First-principles data

GeSi₅ (No. 44), uniaxially strained by -2.25% along [010] | Tersoff (force field) | volume: 20.2 Å³/atom
AsSBr (P-1), at 2 GPa | DFT-LDA | volume: 22.3 Å³/atom
RuB (P-6m2), +2.4% biaxial strain in the (11-20) plane | rev-vdW-DF2 | volume: 10.5 Å³/atom
SrAuAs (No. 187) | HSE06 hybrid DFT | volume: 24.9 Å³/atom
ZnSnP₂ (No. 115) | DFT (PBEsol) | volume: 22.3 Å³/atom
SiO₂ (No. 87) | r2SCAN meta-GGA | volume: 9.4 Å³/atom [experiment: SiO2 (P3221): volume 12.57 Å³/atom (diffraction)]
ThOHI (No. 166) | rVV10 | volume: 20.2 Å³/atom
PbBeSnTe₃ (No. 44) | DFT (PBEsol) | volume: 27.6 Å³/atom
Cd2GeSiAs4 (I-4) | PET-OMAD-S (machine-learned potential) | volume: 24.4 Å³/atom
WC-type MoP | DFT-LDA | volume: 14.0 Å³/atom [experiment: volume 14.35 Å³/atom (diffraction)]
In₂Ga₅P₇ (No. 160) | HSE06 hybrid DFT | volume: 21.9 Å³/atom
Sc2Se2Te (Immm) | r2SCAN+rVV10 | volume: 26.6 Å³/atom